DFT results

CaMoO3 (Pnma); PBEsol; ⟨γ⟩_Wulff: 1.37 J/m^2; area fraction of the dominant facet family in the Wulff shape: 25 %; flatness of the equilibrium crystal habit: 1.01; elongation of the equilibrium morphology: 1.01; sphericity (Wulff construction): 0.96; formation energy of a 5-nanometer particle: -2.333 eV atom⁻¹
Au4ZnIn2Sn3 (P3m1); r2SCAN; cell volume per atom: 23 Å³ per atom
ZrS3 (P21/m); an optimally tuned hybrid (PBE-based); tuned short-range exact-exchange mixing parameter: 24.1 %; WF spread Ω for the orbital used to tune the hybrid: 2.38 Å²
Sr3Ga2N4 (Pnna); an estimate of Ce³⁺'s light (PBEsol ΔSCF and a learned potential's force constants); Ce(III) luminescence Stokes shift (est.): 0.24 eV; estimated FWHM of each of the two Ce³⁺ emission bands at 300 K: 201 meV
Ca3LaPd4 (Amm2); r2SCAN; ρ: 5.96 g/cm³; formation energy with respect to competing phases: -18 meV atom⁻¹; cohesive energy (E_coh): 4.07 eV atom⁻¹; N(E_F): 0.39 per eV per atom
Sc6As5Te(131) (C2/m); r2SCAN; vacuum work function: 3.9 eV
MgC2 (P42/mnm), face: (0 0 1); r²SCAN, with faces that a learned potential relaxed and DFT didn't; formation energy of a 5 nm nanoparticle from MLIP-relaxed slabs (no DFT relaxation): 0.390 eV atom⁻¹
CrP2O7 (P21); r²SCAN+U+rVV10; cell volume per atom: 12 Å³ per atom
Bi2SeS2 (Pnma); r²SCAN+rVV10; ρ: 7.00 g/cm³; formation energy with respect to competing phases: 13 meV atom⁻¹; cohesive energy (E_coh): 3.23 eV atom⁻¹
BaZnBi2 (I4/mmm), (114) surface; PBEsol; surface energy: 0.5 J/m^2
TaTeCl9 (C2/c); r²SCAN+rVV10; net magnetization: 0.0 Bohr magnetons per atom
CdSiAsP (I212121); r²SCAN+rVV10; DOS effective mass of electrons m_de: 0.36 m0; valence-band DOS effective mass: 0.39 m0; smallest splitting between the lowest and next conduction bands near the conduction band minimum: 0.42 eV; minimum directional electron effective mass: 0.29 m0; maximum directional electron effective mass: 0.56 m0; energy separation between the CBM and the opposite-spin conduction band edge: 0.00 eV
BaAl4S7 (Pmn21); HSE06; calculated direct gap E_g^dir: 4.36 eV; calculated band gap including spin-orbit coupling: 4.15 eV
Rh10GeAs4 (R-3m); r2SCAN; ρ: 10.09 g/cm³; formation energy with respect to competing phases: 6 meV atom⁻¹; cohesive energy (E_coh): 5.16 eV atom⁻¹; N(E_F): 0.40 per eV per atom
α-Al2O3 (R-3c); r2SCAN; cell volume per atom: 8 Å³ per atom [experiment: volume = 8.48 Å³/atom (diffraction)]
Sc2Ir12Si7 (P-6); r2SCAN; calculated band-gap energy: 0.0 eV